1. ordered AlP0.125As0.375Sb0.5 [Pm], substitutional tin on the aluminum site (site 7 of 8), 1/16 substitution: r²SCAN lattice constant a 7.323 Å, lattice constant b 4.160 Å, lattice constant c 13.65 Å, mean distance from the doped site to its 4 nearest neighbours 2.762 Å, change in volume per atom 1.318 %
2. Mg2AuSn [P4/mmm]: r2SCAN+rVV10 density of states within about 0.4 eV of the Fermi level 0.304 states/eV per atom
3. LiAlSi2O6 [C222], Hg substituting for Al, 1 in 4: MS1 (remark: doubtful: it includes the strain energy of another functional's geometry) substitution energy 9.7 eV
4. BaCaHgBi2 [Cmc21], (010) surface, 9.3 Å film: HSE06 calculated band gap 0.4 eV
5. scheelite-type calcium molybdenum oxide, substitutional vanadium on the calcium site, 1/8 substitution: r2SCANh calculated widest gap near the Fermi level 2.318 eV, calculated gap between filled and empty levels 1.902 eV, net spin moment of the cell 3 μB, largest spin moment on one atom 2.354 μB [experiment: undoped CaMoO4 (tetragonal scheelite, I41/a): band gap 4.5 eV (single crystal, optical absorption)]
6. thortveitite (scandium pyrosilicate) [C2/m], substitutional rhenium on the scandium site, 1/8 substitution: vdW-DF2 net spin moment of the cell 2 μB, largest spin moment on one atom 1.583 μB
7. HfTaSi2C4 (11-20) surface [P3m1], film 4.9 angstroms in thickness: PBEsol work function 3.9 eV
8. CaBi2O4 [R-3m], two-dimensional (2D) nanosheet, number of layers: 1: HSE06 electron affinity 1.1 eV